Formula	Space group	System	Functional	Calculated smallest direct gap [eV]	experiment
HfZrO4	P21	-	HSE06@PBE	5.776	-
(0 1 0)-oriented Al1 B1 N2 surface	Pmc2₁	20.1 Å thin film	DFT-HSE06	3.187	-
(112̄0)-oriented C2 Hf1 Si1 surface	P3m1	8.3 Å thin film	HSE03	1.232	-
CuZnO2	-	(110) film, about 8 Å thick ({110} on the underlying tetragonal axes)	HSE03	0.337	-
MoO3-II	P21/m	sheet, 2 layers	HSE06@PBE	4.194	MoO3 (orthorhombic alpha-MoO3, Pnma): smallest direct gap = 3.2 eV (nanostructure, diffuse reflectance spectroscopy)
alumotantite (aluminum tantalate)	-	(0 1 0) face, 11.3 Å thin film	HSE06@PBE	5.406	-
brucite H₂MgO₂	-	freestanding sheet, 2-layer-thick film	rVV10	3.395	-
N2 Sr1 Zn2	P3̄m1	-	r²SCAN+D4	0.937	band gap = 1.6 eV (powder)